DFT results

Task: estimate the DD-RSH-CAM result for GeS<sub>2</sub> (space group P4<sub>2</sub>/nmc, tetragonal) ([100], [001] shear strain component = +3.6%).
Answer: calculated smallest direct gap 2.931 eV

Q: What does r²SCAN give for BaScLiSSe2 (space group Cmcm) (-1% biaxial strain in the (100) plane)?
A: The energy relative to the unstrained cell is 1.633 meV/atom and the mean in-plane stress, positive in tension is -1.126 GPa.

Q: What does HSE06 give for Sr2IrRuFe2Pb4 (space group C222)?
A: The density of states within about 0.2 eV of the Fermi level is 0.298 states/eV per atom, the spin polarisation near the Fermi level is 57.03 % and the largest spin moment on one atom is 3.322 μB.

Task: estimate the PBEsol result for Cu4AgIn (space group C2/m) (on the lattice of Au4AgIn).
Answer: mean distance to the nearest neighbour 2.711 Å and mean distance from the Cu site to its 12 nearest neighbours 2.909 Å

Task: estimate the PET-OMat-S (machine-learned potential) result for Sc<sub>2</sub>SeTe (space group R3m, rhombohedral).
Answer: bulk modulus 68 GPa

Task: estimate the r2SCAN+rVV10 result for Mg<sub>3</sub>Pt<sub>2</sub>Ag (space group P4/mmm, tetragonal).
Answer: volume 16 Å³/atom

Task: estimate the HSE06 result for Sr<sub>2</sub>TiO<sub>3</sub>F<sub>2</sub> (space group P4/nmm, tetragonal).
Answer: calculated band gap 3.9 eV
In the lab, it shows a band gap of 3.36 eV (powder, 295 K, diffuse reflectance).

Task: estimate the r2SCAN+rVV10 result for MgPbSSe (space group P-6m2, hexagonal).
Answer: lattice constant a 3.928 Å, lattice constant c 13.91 Å, density 6.119 g/cm³ and mean distance to the nearest neighbour 2.808 Å